First-principles data

compound, space group, system, method, calculated band gap [eV], experiment
rhombohedral perovskite NbKO3, -, under 6 GPa, GW (G0W0@PBE), 3.14, -
rocksalt CaTe, -, -, PBEsol, 1.37, optical gap = 4.1 eV
zincblende CdTe, -, -, PBE+D3(BJ), 0.71, band gap = 1.45 eV (cubic)
baddeleyite (ZrO2), -, under 12 GPa, HSE06@PBE, 6.16, ZrO2 (P21/c) at ambient pressure: band gap = 5.5 eV
ordered Ga0.5Al0.5N, R3m, uniaxially strained by -1% along [1-100], PBE, 2.49, -
Ga2PdLi, Fm-3m, -, revTPSS, 0.00, -
hawleyite (CdS), -, -1% equibiaxial strain in (111), PBE0, 2.85, "unstrained CdS (cubic, F-43m): band gap = 2.5 eV (direct)"
Heusler TiCu2In, Fm-3m, -, WC, 0.00, -
AlGa2N3, P3m1, +3% equibiaxial strain in (0001), PBE0@PBE, 3.81, "AlGa2N3 (alloy, P63mc): band gap = 4.09 eV (film, photoluminescence peak)"
2H-SiC, -, under 5 GPa, SCAN, 2.60, "SiC (2H, P63mc) at ambient pressure: band gap = 3.3 eV (298 K, indirect, approximate)"
GaBAs2, R3m, "-2.25% biaxial strain in (0001), no Poisson relaxation", PBEsol, 0.00, -
VZrC, R3m, with the lattice vectors of ZrTiC, r2SCAN, 0.00, -
wurtzite AlN, -, "+2.4% strain along the [1-100] axis, no transverse cell relaxation", PBE, 3.74, "unstrained AlN (wurtzite, P63mc): band gap = 6.0 eV (300 K)"
RuTl2, Fddd, -, optB88-vdW, 0.00, -
hexagonal NiSe, P63/mmc, -, HSE03, 0.00, -
K2Te, Fm-3m, +2% equibiaxial strain in (001), LDA, 1.94, -